Calculated properties

Formula; Symmetry; Case; Method; Remark; Result; expt.
NiAs-type NiTe; P63/mmc; (0001)-plane biaxial strain: -1%; DFT-PBEsol; without LO-TO splitting; highest Γ-point phonon frequency 207 cm^-1; -
gray Se; -; -; PET-OMat-S (machine-learned potential); -; "elastic tensor component C44 9.35 GPa; isotropic Poisson ratio (VRH) 0.215"; C44 = 14.9 GPa (hexagonal, single crystal, 300 K), Poisson's ratio = 0.27 (trigonal, isotropic value calculated from elastic data)
AlGaIn2Se6; R3; [0001] axis strained by +3%, remaining dimensions unchanged; DFT-PBE; -; "nearest-neighbor distance averaged over all atoms 2.632 Å; minimum first-shell coordination distance d_min of In 2.724 Å; longest In bond length in the first coordination shell 2.969 Å"; -
Pd2PBr; P-6m2; -; DFT-PBE; doubtful; density of states within about 0.4 eV of the Fermi energy 0.694 states/eV per atom; -
CdLaLiSb2; Pmmm; at p = 5 GPa; vdW-DF-C09; -; density of states within about 0.2 eV of the Fermi energy 0.361 states/eV per atom; -
Sn3ZrS8; -; two-dimensional (2D) nanosheet; DFT-PBE; -; electron affinity χ 5.8 eV; -
ordered Sn0.3125Ge0.0625Si0.625; P2; (100)-plane biaxial strain: -1%; DFT-HSE06; -; calculated E_gap 0.5 eV; -
ZrSi2O6; C222; -; DFT-PBEsol; -; cell volume per atom 17 Å³/atom; -
Ti6InAlC2; P4/mmm; -; DFT-PBE; doubtful: it includes the strain energy of another functional's geometry; formation energy -0.6 eV atom⁻¹; -
InGaSb2; P3m1; -; PET-OMAD-S (machine-learned potential); -; lowest optical-branch frequency at the BZ center (negative for an imaginary mode) 33.67 cm^-1; -
RbNa5S6; Amm2; +1.5% biaxial strain in the (010) plane; DFT (LDA); -; "unit cell dimension a 5.296 Å; lattice parameter b 13.15 Å; c-axis length 7.932 Å; density ρ 2.362 g/cc; nearest-neighbor distance averaged over all atoms 2.493 Å; minimum first-shell coordination distance d_min of S 2.117 Å"; -
LiAsO2; P4mm; -; DFT-PBE; doubtful; m_h* (harmonic average over directions) 0.977 m₀; -
SnTi2Pb3O9; Cm; -; PBE0; -; calculated minimum vertical band gap 4.126 eV; -
Li2Na2Se3O; P3m1; -; MACE-MPA-0+D3(BJ) (machine-learned potential); without LO-TO splitting; highest Γ-point phonon frequency 606 cm^-1; -
Cr8NaK2O17; Cm; -; PBE+U; -; largest on-site spin moment 2.820 Bohr magnetons; -
GeSi2; P3m1; -; PW91; without LO-TO splitting; highest Γ-point phonon frequency 476 cm^-1; -
B2 AlRh; Pm-3m; -; DFT-r2SCAN; -; K_0 216 GPa; -
1T-HfSe2; -; -; DFT (LDA); -; "elastic tensor component C44 15.85 GPa; isotropic Poisson ratio (VRH) 0.209"; -
Ag7Li; Fm-3m; -; DFT-PBE; -; cell volume per atom 18 Å³/atom; -
PtMn; P4/mmm; (001)-plane biaxial strain: +2%; DFT-PBE; doubtful: the run may have ended in a false, metastable or unconverged electronic or spin state; cell volume per atom 15 Å³/atom; unstrained PtMn (P4/mmm): volume = 14.66 Å³/atom (diffraction)
paraelectric SnPS3; -; (001)-plane biaxial strain: +0.75%; DFT-PBE; -; "longest S bond length in the first coordination shell 2.054 Å; out-of-plane strain ε_⊥ for the (001) orientation -0.743 %"; -
VYNaO4; Pbcm; -; PBE+U; -; largest on-site spin moment 0.990 Bohr magnetons; -
ordered W0.25Mo0.75S2; Cm; -; PBE+D3(BJ); -; "minimum first-shell coordination distance d_min of W 2.399 Å; longest W bond length in the first coordination shell 2.405 Å"; -
BaSe2; I4/mmm; -; DFT-PBE; -; "density ρ 4.457 g/cc; nearest-neighbor distance averaged over all atoms 2.746 Å; unit cell dimension a 4.459 Å; c-axis length 11.07 Å; average distance from the Se site to the atoms in its nearest-neighbour shell 2.430 Å"; BaSe2 (ThC2 type, C2/c): density = 4.94 g/cm³ (X-ray diffraction)
Sn2CaSrO6; P4/mmm; -; DFT-PBE; -; "density ρ 5.600 g/cc; nearest-neighbor distance averaged over all atoms 2.208 Å; unit cell dimension a 4.089 Å; c-axis length 8.177 Å; ⟨d⟩ from the Sn site to its 6 NNs 2.045 Å"; -
TiMoAlC; P-3m1; at 6 GPa; DFT-PBEsol; -; cell volume per atom 13 Å³/atom; -
W2MoGe3Si3; Cm; +0.75% uniaxial strain along [001]; DFT-PBEsol; -; "density of states within about 0.2 eV of the Fermi energy 0.152 states/eV per atom; E_strain 1.027 meV/atom; uniaxial stress (+ tensile, − compressive) 3.135 GPa"; -
In2YKSb2; Pmm2; at p = 3 GPa; DFT-PBE; -; calculated E_gap 0.0 eV; -
perovskite MnRbF3; Pm-3m; -; AM05; doubtful; m_h* (harmonic average over directions) 2.969 m₀; -
AlGa2In3As6; P-4m2; uniaxially strained by +3.6% along [100]; PET-OMAD-S+D3(BJ) (machine-learned potential); -; cell volume per atom 25 Å³/atom; -
FeCuK2F6; P4/mmm; -; AM05; -; net magnetic moment μ 0.4 Bohr magnetons per atom; -
RbCsO; F-43m; (001)-plane biaxial strain: -1.5%; GW (G0W0@PBEsol); -; calculated minimum vertical band gap 3.368 eV; -